First-principles data

At the LDA+SOC level, an ultrathin sheet of MoSeTe (#186) (1 layer) shows a theoretical direct band gap of 1.240 eV.
According to DFT-PBE, the (100) surface of GaAl4P3As2 (Imm2) (5.9 Å film) has a theoretical direct band gap of 0.632 eV.
In experiments on AgP2BiSe6 (R-3), the smallest direct gap is 1.67 eV (20 K, micro-thermoreflectance). At the DFT (LDA) level, AgP$_{2}$BiSe$_{6}$ (#148) shows a theoretical direct band gap of 1.219 eV.
At the DFT-PBEsol level, the (110) surface of HfSiO4 (I41/amd) (4.6 Å film) shows a theoretical direct band gap of 4.107 eV.
At the r²SCAN+rVV10 level, the (11-20) surface of CaFCl (P63/mmc) (5.9 Å film) shows a theoretical direct band gap of 5.632 eV.
According to DFT-HSE06, the (010) face of In$_{2}$Ga$_{2}$AlP$_{5}$ (#44) (6.0 Å film) has a theoretical direct band gap of 1.331 eV.
According to HSE06@PBE, the (11$\bar{2}$0) face of CdZnS$_{2}$ (#156) (7.9 Å film) has a theoretical direct band gap of 3.139 eV.
According to DFT-HSE06, YGaAl$_{2}$N$_{4}$ (#12) has a theoretical direct band gap of 3.067 eV.
At the DFT-PBE level, the (11-20) surface of MgSnSTe (R3m) (14.2 Å film) shows a theoretical direct band gap of 1.182 eV.
Experiment gives bulk MgSiO3 (enstatite, Pbca) a band gap of 8.8 eV (300 K, normal-incidence specular reflectance). At the HSE06@PBE level, the (001) surface of MgSiO3 (C2/m) (11.1 Å film) shows a theoretical direct band gap of 4.321 eV.
According to r²SCAN+D4, the (010) face of Sr$_{2}$CN$_{2}$Cl$_{2}$ (#12) (4.2 Å film) has a theoretical direct band gap of 3.849 eV.
According to DFT-HSE06, the (11-20) surface of InAlO3 (R3c) (10.3 Å film) has a theoretical direct band gap of 3.389 eV.
According to DFT-r2SCAN, the (11$\bar{2}$0) face of AlBN$_{2}$ (#156) (7.1 Å film) has a theoretical direct band gap of 2.915 eV.
According to HSE06@PBE, the (010) face of ZrSiN$_{2}$F$_{2}$ (#43) (9.8 Å film) has a theoretical direct band gap of 4.229 eV.
As measured, CdTe (P63mc) has a band gap of 1.47 eV (film, UV-Vis absorption). At the PBE0@PBE level, wurtzite cadmium telluride shows a theoretical direct band gap of 2.088 eV.
Experimentally, Cd0.5Zn0.5S0.5Se0.5 (wurtzite, P63mc) has a band gap of 2.43 eV (film, 300 K, optical transmission). According to HSE06@PBE, the (11$\bar{2}$0) face of CdZnSSe (#156) (8.2 Å film) has a theoretical direct band gap of 2.794 eV.
At the HSE06@PBE level, the (11-20) surface of BAlAsBi (R3m) (5.9 Å film) (remark: doubtful: the step to a band edge, which was taken from another method's bands, may not hold here) shows a theoretical direct band gap of 0.489 eV.
At the DFT-PBE level, a slab model of the (0001) surface of magnesium titanate (MgTiO$_{3}$) (about 9 Å thick, with Si for the outermost Ti) shows a theoretical direct band gap of 3.442 eV.
In experiments on bulk PbTe (rocksalt, Fm-3m), the smallest direct gap is 0.32 eV (300 K). At the DFT (LDA) level, the (001) face of rock-salt lead telluride (#225) (9.6 Å film) shows a theoretical direct band gap of 0.726 eV.
Measurements on bulk Si3N4 (c (cubic), Fd-3m) find a band gap of 4.8 eV. According to DFT (LDA), the (0001) face of beta-silicon nitride (#176) (5.9 Å film) has a theoretical direct band gap of 2.330 eV.
According to TPSS, the (11$\bar{2}$0) face of PbSnSeTe (#160) (8.8 Å film) has a theoretical direct band gap of 1.079 eV.
At the HSE06@PBE level, lead tetrafluoride (PbF$_{4}$) (#139) shows a theoretical direct band gap of 4.316 eV.
According to DFT-PBEsol, the (11$\bar{2}$0) face of InGaPSb (#156) (8.4 Å film) has a theoretical direct band gap of 1.233 eV.
Experiment gives GaS (3-layer polytype, R-3m) a band gap of 2.55 eV (film, room-temperature photoluminescence). According to r²SCAN+D3(BJ), gallium(II) sulfide (GaS) (#166) has a theoretical direct band gap of 2.091 eV.